First-principles data

r²SCAN run on Sc3Si2 (P4/mbm, #127) (remark: the magnetic order is undecided) finished: maximum magnetic moment on an individual atom = 0.14 Bohr magnetons, spontaneous magnetization = 0.07 T, absolute value of the spin polarization at EF = 9 %, ferromagnetic stabilization energy relative to the lowest competing magnetic order = 2 meV per magnetic atom
r²SCAN run on Gd2C2I (C2/m, #12) finished: maximum magnetic moment on an individual atom = 6.90 Bohr magnetons, spontaneous magnetization = 0.00 T, absolute value of the spin polarization at EF = 0.0 %, ferromagnetic stabilization energy relative to the lowest competing magnetic order = -12 meV per magnetic atom
r²SCAN run on Au2USi2 (I4/mmm, #139) finished: maximum magnetic moment on an individual atom = 2.59 Bohr magnetons, absolute value of the spin polarization at EF = 34 %; vs lab value: ordered moment = 0.9 μB (tetragonal ThCr2Si2 type, single crystal, for U, 2 K, single-crystal neutron diffraction with bulk magnetization)
r²SCAN run on NiLa2Ba4O8 (I4/mmm, #139) finished: maximum magnetic moment on an individual atom = 1.50 Bohr magnetons, spontaneous magnetization = 0.00 T, ferromagnetic stabilization energy relative to the lowest competing magnetic order = -159 meV per magnetic atom